First-principles data

Compound & Space group & System & experiment & Functional & Remark & Result \\
\hline
rock-salt AlN doped with 50 at.% Ga (cation basis) & - & stress-free, one quasi-random Al24Ga24N48 cell & - & DFT-LDA & - & lattice parameter a 4.102 Å \\
rutile TiO2 & - & (101) film strained 50% of the way to the lattice of SnO2, space group P1, the ideal rutile cell's axes & - & GGA-PBEsol & not checked against measurements & lattice parameter a 4.678 Å; unit cell parameter b 4.681 Å; c lattice parameter 2.928 Å; cell volume divided by the number of formula units 32.04 Å3; max. cell-angle deviation from 90° 1.9 ° \\
polar o-Hf₀.₅Zr₀.₅O₂ with 6.25% of the cations replaced by Si & - & (001) film at -3% biaxial strain, one quasi-random Hf15Zr15Si2O64 cell & - & r2SCAN+rVV10 & not checked against measurements & lattice parameter a 5.135 Å; b-axis lattice parameter 4.872 Å; c-axis lattice constant 5.146 Å \\
wurtzite AlN alloyed with Zn and Ti at 16.7% and 16.7% of the cation sites, respectively & - & (0001) film at 0% biaxial strain, one quasi-random Al32Zn8Ti8N48 cell & - & r2SCAN+rVV10 & not checked against measurements & lattice parameter a 3.164 Å; c-axis lattice constant 5.029 Å \\
layered hexagonal (held flat) AlN with In on 33.3% of the cation sites & - & clamped to the wurtzite phase's (0001) plane at +2% biaxial strain, one quasi-random Al32In16N48 cell & - & r2SCAN+rVV10 & not checked against measurements & lattice parameter a 3.307 Å; c-axis lattice constant 4.731 Å \\
cubic TaC (tantalum carbide) & Fm3̄m, #225 & - & a = 4.455 Å (B1 (NaCl), MC_x) & RPBE & - & lattice parameter a 4.496 Å \\
wurtzite Al0.75Sc0.25N with B on 4.17% of the cation sites & - & stress-free, one quasi-random Al34Sc12B2N48 cell & - & r²SCAN & not checked against measurements & lattice parameter a 3.203 Å; c-axis lattice constant 4.973 Å \\
(La, Ga) co-substituted perovskite SrTiO₃ (2 La on Sr sites and 2 Ga on Ti sites per 8 formula units) & - & one quasi-random cell, stress-free, space group Cm, pseudocubic axes a ≤ b ≤ c & - & GGA-PBEsol & not checked against measurements & lattice parameter a 3.871 Å; unit cell parameter b 3.894 Å; c lattice parameter 3.894 Å; cell volume divided by the number of formula units 58.71 Å3; average cation–anion–cation bond angle between linked octahedra 166.9 °; max. cell-angle deviation from 90° 0.3 ° \\
orthorhombic NaAuGe & Imm2, #44 & axes a < b < c & a = 4.422, b = 7.238, c = 7.531 Å (single crystal, single-crystal X-ray diffraction, on the paper's own axes) & r²SCAN & - & lattice parameter a 4.424 Å; unit-cell parameter b 7.235 Å; c lattice constant 7.546 Å \\
hexagonal LuNiAl & P6̄2m, #189 & - & a = 6.943, c = 3.757 Å (polycrystal, powder X-ray diffraction) & r²SCAN & - & lattice parameter a 6.849 Å; c lattice constant 3.764 Å \\
wurtzite GaN with Li on 2.08% of the cation sites and Zr on 4.17% of the cation sites & - & stress-free, one quasi-random Ga45Zr2LiN48 cell & - & r2SCAN+rVV10 & not checked against measurements & lattice parameter a 3.197 Å; c-axis lattice constant 5.183 Å \\
wurtzite AlN alloyed with Zn and Ge at 4.17% and 4.17% of the cation sites, respectively & - & stress-free, one quasi-random Al44Zn2Ge2N48 cell & - & r2SCAN+rVV10 & not checked against measurements & lattice parameter a 3.109 Å; c-axis lattice constant 4.994 Å \\